Within GGA-PBEsol, a cadmium dopant on a silver site (site 3 of 4) in Ag2F5 (P-1) (site fraction 1/8) is found to have a density of electronic states g(E) within roughly 0.4 eV on either side of the Fermi level of 0.264 states/eV per atom.

A neutral germanium-on-indium antisite (5-fold site) in In3GeO6 (Cmc21) (40 atoms per supercell, pure elements as reference) was studied in LAK (remark: doubtful: it includes the strain energy of another functional's geometry), where its E_f equals 0.91 eV.

Within HSE06 hybrid DFT, a gallium dopant on a zinc site in a sheet of ZnSnSSe (site fraction 1/9) (remark: doubtful: the k-mesh, or the interpolation on it, may be too coarse) is found to have a net spin magnetization integrated over the cell of 1 μB.

Within MACE-MPA-0 (machine-learned potential), ordered CdSe0.2Te0.8 (I-4m2) is found to have a bulk modulus B_0 of 34 GPa.

Within HSEsol, NiAg2Al4 (I4mm) is found to have a density of electronic states g(E) within roughly 0.2 eV on either side of the Fermi level of 0.367 states/eV per atom.

Within HSE06 hybrid DFT, the (100) surface of Cu2AlBS4 (I-4) (5.1 Å film) (remark: doubtful: the cells may differ in a second way, such as a distortion that only some of them made, so their differences needn't come from the stated change) is found to have a calculated band gap of 2.70 eV.

The (100) surface of Fe3Pt (I4/mmm) (9.1 Å film) was studied in DFT-LDA, where its total magnetic moment per atom equals 2.07 μ_B/atom.

Within HSE06 hybrid DFT, a germanium dopant on an arsenic site (6-fold site) in Zn4As2Se (Cmcm) (site fraction 1/8) is found to have a calculated largest spacing between adjacent energy levels near the Fermi level of 0.761 eV and a calculated HOMO-LUMO gap of 0.000 eV.

HfRhPtZn (I-4m2) was studied in GGA-PBEsol, where its density of electronic states g(E) within roughly 0.4 eV on either side of the Fermi level equals 0.296 states/eV per atom.

Within r2SCAN meta-GGA, a neutral Ni vacancy (13-fold site) in Ni5As2 (C2/c) (28-atom cell, Ni-rich) is found to have an E_f of 0.25 eV.

Within r2SCAN meta-GGA, cubic Sc2O3 (Ia-3) is found to have a unit cell dimension a of 9.836 angstrom. As measured, Sc2O3 (Ia-3) has a = 9.79 Å (D5_3 (bixbyite type)).

post-perovskite IrCaO3(110) surface (t_film = 12.1 Å) was studied in GAM (remark: doubtful), where its largest atomic spin magnetic moment equals 0.357 μB.

Within DD-RSH-CAM, Ge2Si5 (I-4m2) is found to have a calculated largest spacing between adjacent energy levels near the Fermi level of 0.891 eV and a calculated HOMO-LUMO gap of 0.891 eV.

Within r2SCAN meta-GGA, a copper dopant on a silver site in Ag2SrSi2 (I4/mmm) (Cu doping level: 25%) is found to have a density of electronic states g(E) within roughly 0.4 eV on either side of the Fermi level of 0.308 states/eV per atom.

ordered Ta0.25Nb0.75O2(001) surface (Immm) (t_film = 3.5 Å) was studied in GGA-PBEsol, where its surface energy σ equals 1.38 J m-2.

CrSi2 (Fddd) was studied in GGA-PBEsol, where its calculated band gap equals 0.00 eV. In the lab, CrSi2 (hexagonal C40, P6222) shows a band gap of 0.4 eV (quoted from earlier experiments).

A neutral native arsenic interstitial in Cs2Sr2AsBi (P4mm) (24 atoms per supercell, pure elements as reference) was studied in r2SCAN meta-GGA, where its E_f equals 0.21 eV.

GaCd2LiSe2S2 (Fmm2) was studied in B1WC (remark: doubtful: it includes the strain energy of another functional's geometry), where its mixing enthalpy with respect to I-42m LiCd2GaS4 and I-42m LiCd2GaSe4 equals 5.264 meV atom⁻¹.

Within HSE06 hybrid DFT, AlLaSiO5 (C2/c) is found to have a V/N of 11.4 Å³ per atom.

Rh3Ru4(0001) surface (P63/m) (t_film = 4.3 Å) was studied in HSE12, where its WF equals 5.18 eV.

Within vdW-DF3-opt2, GaPdO2(11-20) surface (R-3m) (t_film = 4.4 Å) (remark: doubtful: it includes the strain energy of another functional's geometry) is found to have a surface energy σ of 1.51 J m-2.

The (100) surface of Ba3Sr2Ca (Cmmm) (16.6 Å film) was studied in r2SCAN+SOC (remark: doubtful), where its density of electronic states g(E) within roughly 0.2 eV on either side of the Fermi level equals 1.340 states/eV per atom.

Within HSE06 hybrid DFT, TiZr2N(100) surface (Immm) (t_film = 4.9 Å) is found to have a calculated band gap of 0.00 eV.

A neutral vacancy on the hydrogen sublattice (site 4 of 4) in ZnN2H4Te (P21) (32-site supercell) was studied in GGA-PBEsol (remark: doubtful: differences from other cells or methods may come from unequal k-meshes, smearings or other settings), where its largest atomic spin magnetic moment equals 0.235 μB.

A neutral Mn vacancy in CrMn2C (Cmcm) (24-atom cell, from the pure elements) was studied in GGA-PBEsol, where its E_f equals 2.31 eV.

A neutral vacancy on the sulfur sublattice (site 1 of 4) in Zn4S2SeTe (P3m1) (48 atoms per supercell, pure elements as reference) was studied in HSE06 hybrid DFT (remark: doubtful: it includes the strain energy of another functional's geometry), where its E_f equals 3.73 eV.

NiSeO3(100) surface (Pnma) (t_film = 5.8 Å) was studied in r2SCAN meta-GGA (remark: not the ground state), where its surface energy σ equals 0.62 J m-2.

A neutral vacancy on the molybdenum sublattice (next to 6 Mo, 3 Ni and 3 Ru) in NiRu2Mo3 (P-6m2) (54 atoms per supercell, pure elements as reference) was studied in SevenNet-0 (machine-learned potential), where its E_f equals 1.55 eV.

Within r2SCAN meta-GGA, a gallium dopant on an aluminum site in AlCu6Ti (Pmm2) (site fraction 1/4) (remark: doubtful: it includes the strain energy of another functional's geometry) is found to have a ΔE_sub of 0.53 eV.

Within N12, In3Y4Mg (I4/mmm) (remark: doubtful: it includes the strain energy of another functional's geometry) is found to have a formation energy from the elements of -0.43 eV/atom.

Al4CuAg2Ir (P3m1) was studied in SG4, where its density of electronic states g(E) within roughly 0.4 eV on either side of the Fermi level equals 0.247 states/eV per atom.

Within HSE06 hybrid DFT, the (10-11) surface of Ta12Cr (R-3m) (13.8 Å film) is found to have a WF of 4.16 eV.